CuBiS2 in Pnma; r²SCAN; volume: 22 Å³ per atom [measured: volume 21.85 Å³/atom (diffraction)]
Bi2Sb4Te9 in C2/m, sheet, 1 layer; LDA; electron affinity: 4.5 eV
FeCo2Ni in P4/mmm, (110) surface, 6.9 Å film; LDA; calculated band gap: 0.0 eV
InSbSTe2 in R3m, sheet, 2 layers; PBEsol+D3 (remark: doubtful); ionization potential: 5.3 eV
CuAl3 in C2/m, Sn-for-Al substitution (next to 9 Al and 3 Cu), site fraction 1/27; PBE (remark: doubtful: it includes the strain energy of another functional's geometry); substitution energy: 1.1 eV
HfZrTi4N6 in C2/m, (100) surface, 9.2 Å film; r²SCAN; work function: 3.2 eV
CsCl-type RuSi in Pm-3m, Sn substituting for Si, 1 in 16; LDA (remark: doubtful: it includes the strain energy of another functional's geometry); substitution energy: 2.2 eV
tungsten sulfoselenide in P-6m2, neutral missing Se atom (site 2 of 2), 36 atoms per supercell; vdW-DF-C09; calculated widest gap near the Fermi level: 0.293 eV; calculated gap between filled and empty levels: 0.293 eV [measured: WSeS (P3m1): optical gap 1.89 eV (film, 1 layer, 4 K, reflectance contrast and photoluminescence)]
Pt5InPb in P4/mmm, neutral In on the Pt site (12-fold site), 28-atom supercell, referenced to the pure elements; PW91 (remark: doubtful: it includes the strain energy of another functional's geometry); defect formation energy: -0.1 eV
Cu2ZnSnS4 in I-4, In substituting for Sn, 1 in 4; PBEsol; substitution energy: -0.2 eV
WCu5 in P6_322; PBEsol (remark: without LO-TO splitting); top optical phonon: 241 cm⁻¹
Co9Pd5 in P3m1, Fe-for-Co substitution (site 4 of 9), 11.1% Fe substitution; PBE; density of states within about 0.4 eV of the Fermi level: 1.025 states/eV per atom; spin polarisation near the Fermi level: -64.81 %; net spin moment of the cell: 18.2 μB; largest spin moment on one atom: 2.731 μB
HfTiN2 in Pmmn, (010) surface, 8.7 Å thick; r2SCAN+rVV10 (remark: doubtful: it includes the strain energy of another functional's geometry); surface energy: 1.9 J/m²
Pb5Se4Te in C2/m, (100) surface, 12.6 Å thick; PBE; electron affinity: 3.8 eV
Hf2ZrTiO8 in C222; SevenNet-l3i5 (machine-learned potential); volume: 14 Å³ per atom
CuAu-ordered AlInAs2 in P-4m2, neutral As vacancy, under +2.4% of biaxial strain in the (001) plane (on the ordered crystal's own axes), 32-atom cell, from the pure elements; MACE-MPA-0+D3(BJ) (machine-learned potential); defect formation energy: 2.5 eV
ScInO3 in R32, neutral Sc vacancy, 40-atom cell, from the pure elements; PBEsol; defect formation energy: 13.8 eV
Ta2NbC2Si in I4mm, (110) surface, 8.7 Å film; PBE; density of states within about 0.2 eV of the Fermi level: 0.377 states/eV per atom
WAu in Pm-3m; LDA; density of states within about 0.4 eV of the Fermi level: 1.177 states/eV per atom
CdMnSe2 in Cm, neutral H interstitial defect, 32 atoms per supercell; r2SCAN+rVV10; net spin moment of the cell: 1 μB; largest spin moment on one atom: 4.317 μB
Ta2VMoO6 in R3; WC (remark: doubtful: it includes the strain energy of another functional's geometry); energy of formation: -2.2 eV per atom
La2Sb in I4/mmm, (100) surface, 9.3 Å thick; r²SCAN (remark: doubtful: it includes the strain energy of another functional's geometry); surface energy: 0.8 J/m²
Bi2Te3, Zn substituting for Bi in a sheet, 12.5% Zn; r²SCAN; height between the outermost atoms: 7.622 Å; mean distance from the doped site to its 6 nearest neighbours: 3.327 Å; change in area per atom: -2.028 %
NbMoCo4 in F-43m, Ta substituting for Nb, 1 in 4; PBE (remark: doubtful: it includes the strain energy of another functional's geometry); substitution energy: -0.2 eV
ZrTa2C3 in P-3m1, (10-10) surface, 8.3 Å thick; r²SCAN; density of states within about 0.2 eV of the Fermi level: 0.284 states/eV per atom
NaSbTe2 in P3m1; optB86b-vdW; calculated band gap: 0.4 eV [measured: NaSbTe2 (alloy, Fm-3m): band gap 0.47 eV]
LiCaH3 in Pm-3m; PBEsol; lattice constant a: 3.574 Å; density: 1.820 g/cm³; mean distance to the nearest neighbour: 1.935 Å; mean distance from Ca to its 12 nearest neighbours: 2.527 Å
Hf2CN in R-3m, (10-10) surface, 3.7 Å thick; PBEsol; density of states within about 0.2 eV of the Fermi level: 0.597 states/eV per atom
SrPbHf2O6 in I-42m, vanadium-for-Hf substitution, site fraction 1/8; optB88-vdW+U; net spin moment of the cell: 1.002 μB; largest spin moment on one atom: 1.135 μB
SbBN2 in P3m1; r2SCAN+rVV10 (remark: doubtful: the average over energy may be far from the value at the Fermi level itself, and can even change the other way); density of states within about 0.4 eV of the Fermi level: 0.016 states/eV per atom
In4AlP5 in R3m, Zn-for-In substitution (site 2 of 4), 25% Zn substitution; PBE+D3(BJ); calculated widest gap near the Fermi level: 1.020 eV; calculated gap between filled and empty levels: 0.000 eV [measured: Al0.2In0.8P (P63mc): band gap 1.8 eV (nanostructure, 300 K, broad cathodoluminescence peak assigned to the shell)]
TaWS2Se2 in P3m1, I-for-Se substitution (next to 3 W), site fraction 1/8; PBE+D3(BJ); lattice constant a: 3.297 Å; lattice constant c: 12.32 Å; mean distance from the doped site to its 3 nearest neighbours: 2.746 Å; change in volume per atom: 0.139 %